Calculated properties

compound	symmetry	system	theory	calculated minimum direct band gap [eV]	experiment
rhombohedral Rb2PbSeSO6	R-3m	using the Rb2CdSeSO6 cell parameters	hybrid DFT (HSE06)	4.847	-
trigonal Cd4Zn2S3Se3	P3m1	-	RPBE	0.757	-
rhombohedral Li2SbNbO6	R-3	[0001] axis strained by +1.5%, remaining dimensions unchanged	DFT-PBEsol	3.224	-
skutterudite IrSb3	-	-2.4% uniaxial deformation along [111]	hybrid DFT (HSE06)	0.698	-
OII-HfO2	-	biaxially strained by +1% in the (010) plane	HSE06@PBE	4.995	unstrained HfO2 (phase not stated): smallest direct gap = 5.9 eV
monoclinic ordered Cd0.25Zn0.75Se0.5Te0.5	Pm	biaxially strained by -1.2% in the (001) plane	DFT-PBEsol	0.565	-
tetragonal Pb3ZrTi2O9	P4/mmm	-	DFT-PBE	1.528	-
CuAu-ordered Al0.5Ga0.5As	P-4m2	-	GW (G0W0 from LDA)	1.277	-
InGaAsP	Cm	-2% biaxial strain in the (010) plane	DFT-PBEsol	0.229	-
tetragonal Ca4NSbBr2	I-4m2	pressurized to 1 GPa	PBE0@PBE	3.113	-
rhombohedral HfSn3S8	R-3m	-1.5% uniaxial deformation along [1-100]	HSE06@PBE	1.523	-
monoclinic ScAlO3	Cm	-1.6% uniaxial deformation along [100]	DFT (LDA)	2.997	-
monoclinic Rb2GeSe3	C2/m	-0.8% uniaxial deformation along [001]	DFT (LDA)	1.344	-
hexagonal Ga3PAs2	P6_3mc	(10-10) plane strained biaxially by +1.6%, remaining dimensions unchanged	HSE06@PBE	1.293	-
β-quartz SiO2	-	biaxially strained by +0.8% in the (11-20) plane	DFT-PBE	5.659	unstrained SiO2 (P42/mnm): optical gap = 8.75 eV (single crystal, 290 K, optical absorption threshold)
hexagonal ordered W0.5Mo0.5SSe	P-6m2	-	r2SCAN+rVV10	0.794	W0.5Mo0.5SSe (alloy, P63/mmc): optical gap = 1.74 eV (nanostructure, UV-Vis absorbance)